orthorhombic titanium hafnium carbide Ti3HfC3 (space group Cmcm) | DFT-LDA | DOS within ~0.4 eV of E_F 0.415 states/eV per atom
Al2Bi2Se5 (space group P-3m1), on the lattice of In2Bi2Se5 | r2SCAN meta-GGA | DOS within ~0.2 eV of E_F 0.258 states/eV per atom
TiNi6Bi (space group P4/mmm) | r2SCAN meta-GGA | formation energy from the elements -0.12 eV/atom
Pt2PdFe9 (space group P4/mmm) | TM | DOS within ~0.4 eV of E_F 1.027 states/eV per atom | electron spin polarization in an energy window around E_F -54.67 % | maximum spin magnetic moment on a single atom 2.702 μ_B
monoclinic C28H22O2S4 (space group P2_1/c) | HLE17 | hole effective mass (harmonic mean over directions) 2.028 m_0
orthorhombic sodium plutonium oxide Na3PuO4 (space group Fmmm), (001)-plane biaxial strain: +3.6%, cell clamped out of plane | r2SCAN meta-GGA | net spin moment 0.38 μB per atom
rosiaite-type nickel antimonate, 3 GPa | DFT (PBEsol) | volume per atom 11.1 Å^3/atom
hexagonal TaCo3 intermetallic (space group P6_3/mmc) | vdW-DF-cx | DOS within ~0.2 eV of E_F 0.956 states/eV per atom
orthorhombic V4Pd intermetallic (space group Fmmm), 8 GPa | DFT (PBEsol) | DOS within ~0.2 eV of E_F 1.171 states/eV per atom
tetragonal TiTaNiCu2 intermetallic (space group P4/nmm), -3.6% equibiaxial strain in (110) | PET-OMat-S (machine-learned potential) | E_strain 39.30 meV per atom | mean in-plane normal stress in the tension-positive convention -13.47 GPa
orthorhombic Zr4Ti2MoBi intermetallic (space group Amm2) | r2SCAN meta-GGA | volume per atom 20.8 Å^3/atom
hexagonal LuSeH (space group P-6m2) | r2SCAN meta-GGA | median photon energy hν for optical transitions 5.682 eV
tetragonal strontium zirconium gold antimonide Sr2ZrAu3Sb4 (space group P-4m2) | DFT (PBEsol) | wavenumber of the lowest-lying optical phonon at the Brillouin zone centre (negative if imaginary) 22.73 cm-1
cubic potassium magnesium lead iodide K2MgPbI6 (space group Fm-3m) | HSE06 hybrid DFT | calculated band-gap energy 2.83 eV
La2Fe2SiGe3 (space group Cm) | DFT (PBEsol) | formation energy from the elements -0.65 eV/atom
monoclinic thallium copper zirconium selenide Tl2Cu2ZrSe4 (space group C2/m), -0.5% equibiaxial strain in (001) | HSE06 hybrid DFT | calculated minimum direct band gap 0.908 eV
monoclinic strontium bismuth niobium oxide Sr2BiNbO6 (space group C2/m), constrained to the Ba2BiNbO6 lattice | DFT (PBEsol) | Debye characteristic temperature from elastic data 352.2 K
monoclinic zirconium tungsten titanium telluride Zr2WTiTe8 (space group C2/m), -4.5% equibiaxial strain in (100) | r2SCAN+rVV10 | largest Zr–ligand distance in the first coordination shell 2.868 Å | out-of-plane strain normal to (100) 3.853 %
hexagonal NbAuGa intermetallic (space group P6_3/mmc) | DFT (PBEsol) (remark: without LO-TO splitting) | ω_max(Γ) 226 cm-1
cubic rubidium iron chloride RbFeCl3 (space group Pm-3m) | r2SCAN meta-GGA | net spin moment 0.00 μB per atom
Ti3VO8 (space group Immm), -1.5% biaxial strain in the (100) plane | DFT (PBEsol) | volume per atom 10.0 Å^3/atom
Hf2SiPTe2 (space group P-4m2) | HSE06 hybrid DFT (remark: doubtful: it includes the strain energy of another functional's geometry) | formation energy from the elements -0.92 eV/atom
CaPbMo2O8 (space group I-4) | DFT (PBEsol) | electron effective mass 2.03 m_0
trigonal zirconium niobium molybdenum sulfide ZrNb2MoS8 (space group P3m1) | rev-vdW-DF2 | formation energy from the elements -1.20 eV/atom
Al6Te2Se3S (space group P3m1) | r2SCAN+D3(BJ) | calculated band-gap energy 1.28 eV
cubic KNbO3 (potassium niobate) (space group Pm-3m), 12 GPa | r2SCAN meta-GGA (remark: doubtful) | hole effective mass (harmonic mean over directions) 1.405 m_0
rhombohedral Cs3Rb2AuSbAs (space group R3m) | MS0 | formation energy from the elements -0.49 eV/atom
MgTaCu4 (space group F-43m), +0.75% biaxial strain in the (001) plane | SCAN+rVV10 | DOS within ~0.2 eV of E_F 0.604 states/eV per atom
orthorhombic CuV2O6 (copper metavanadate) (space group Amm2) | OFR2 | hole effective mass (harmonic mean over directions) 3.690 m_0 | maximum spin magnetic moment on a single atom 0.614 μ_B; vs experiment: CuV2O6 (triclinic, P-1): ordered moment = 0.7 μB (for Cu, 0 K, powder neutron diffraction with NMR extrapolation)
Mn6Zn7 (space group R-3m) | r2SCAN meta-GGA (remark: not the ground state) | volume per atom 14.6 Å^3/atom
rhombohedral Sn2Hg2SeTe3 (space group R-3m) | PET-MAD-S 1.6 (machine-learned potential) | G_H 6.37 GPa | VRH Young's modulus 18.25 GPa | elastic constant C11 61.26 GPa | elastic constant C12 39.48 GPa | elastic constant C13 34.18 GPa | elastic constant C33 66.23 GPa
triclinic C4H5BrN2O (space group P-1) | PET-MAD-S 1.6+D3(BJ) (machine-learned potential) (remark: without LO-TO splitting) | ω_max(Γ) 3594 cm-1